Computed values

At the MACE-MPA-0 (machine-learned potential) level, MoTiN2 (P-6m2) (in the HfMoN2 lattice) (remark: without LO-TO splitting) shows a highest zone-center phonon of 365 cm⁻¹.

According to PET-MAD-S 1.6+D3(BJ) (machine-learned potential), PtZrSi (F-43m) has a volume of 18.8 Å³ per atom. Experiment gives PtZrSi (Pnma) a volume of 16.17 Å³/atom (295 K, diffraction).

According to PW91, CSi2O6 (C222) has an electron effective mass of 0.55 electron masses.

At the LAK level, Ru2PbBaO6 (P4/nbm) (remark: doubtful: it includes the strain energy of another functional's geometry) shows an energy relative to the I-42m order of 5.804 meV/atom.

According to r2SCAN+rVV10, Ga3InSe4 (P3m1) (biaxially strained by +2% in the (0001) plane) has a hole mass (harmonic mean over directions) of 0.223 m_e, an energy relative to the unstrained cell of 6.942 meV/atom and a mean in-plane stress, positive in tension of 2.089 GPa.

According to DFT (PBE), Mo2Hf4BN (P-3m1) (pressure: 8 GPa) has a density of states within about 0.2 eV of the Fermi level of 0.849 states/eV per atom.

According to DFT (PBEsol), Al2PAs (Cm) (+1% uniaxial deformation along [100], cell otherwise fixed) has an energy relative to the unstrained cell of 0.995 meV/atom and a uniaxial stress, positive in tension of 1.492 GPa.

At the DFT-LDA level, trigonal Te (P3221) shows a bulk modulus of 40 GPa. Experimentally, it has a bulk modulus of 24 GPa.